First-principles data

| Crystal | Space group | Case | Functional | Remark | Result | lab value |
|---|---|---|---|---|---|---|
| MgZn5S2Se4 | Cm, #8 | under uniaxial strain of -0.5% in the [001] direction | r2SCAN meta-GGA | - | strain energy per atom 0.181 meV per atom; σ (uniaxial, tension positive) -0.524 GPa | - |
| SrIn2PbCl6 | R3 | - | GGA-PBEsol | - | mean atomic volume 32.6 Å3/atom | - |
| Y3Ag2Ga | P4/mmm | - | HSE06 hybrid DFT | - | K_0 67 GPa | - |
| Hf2ZrTi3N6 | C2/m | +1.6% uniaxial strain along [100], other dimensions held | r2SCAN meta-GGA | - | computed electronic band gap 0.00 eV | - |
| InB4PSb2As2 | P1, #1 | - | HSE06 hybrid DFT | - | computed electronic band gap 1.43 eV | - |
| Zr2FeRh | P4/mmm, #123 | - | r2SCAN meta-GGA | - | a 3.236 Å; unit-cell parameter c 6.501 Å; volumetric mass density 8.320 g/cm^3; mean distance to the closest neighbouring atom 2.791 Å | - |
| scheelite-type CaMoO4 | - | under uniaxial strain of -1.5% in the [110] direction | r2SCAN0 | - | computed electronic band gap 6.08 eV | unstrained CaMoO4 (I41/a): band gap = 3.87 eV (powder, optical band gap) |
| Ti2Co3Al | P4/mmm | - | GGA-PBEsol | - | elastic tensor component C13 137.5 GPa; elastic tensor component C33 277.2 GPa; elastic tensor component C44 90.06 GPa; maximum local spin moment 0.907 μB; ν (Hill average) 0.307; longitudinal sound speed in the polycrystalline material 6.537 km s⁻¹ | - |
| CrCo2 | P63/mmc, #194 | - | DFT-LDA | without LO-TO splitting | top zone-centre optical mode 354 cm-1 | - |
| Sb2S2Se | R-3m, #166 | - | r2SCAN+D3(BJ) | without LO-TO splitting | top zone-centre optical mode 282 cm-1 | - |
| CoMoN2 | P63/mmc, #194 | at the lattice parameters of CdMoN2 | r2SCAN meta-GGA | - | computed electronic band gap 0.00 eV | - |
| PoCl | C2/m, #12 | +1.5% isotropic strain within the (001) plane | r2SCAN+rVV10 | - | mean atomic volume 31.2 Å3/atom | - |
| TaWMo4 | Cmmm, #65 | -2% isotropic strain within the (010) plane | EAM (force field) | - | mean atomic volume 15.7 Å3/atom | - |
| MnCo4Ga3 | R-3m, #166 | -2.4% isotropic strain within the (0001) plane | SevenNet-0 (machine-learned potential) | - | softest optical mode frequency at q = 0 (negative if unstable) 117.6 cm-1 | - |
| LiZrPdGa | F-43m, #216 | - | GGA-PBEsol | - | CBM effective mass 1.16 m₀ | - |
| MgIn2S4 | I-42m, #121 | - | DFT-LDA | - | mean atomic volume 23.7 Å3/atom | MgIn2S4 (Fd-3m): volume = 21.80 Å³/atom (diffraction) |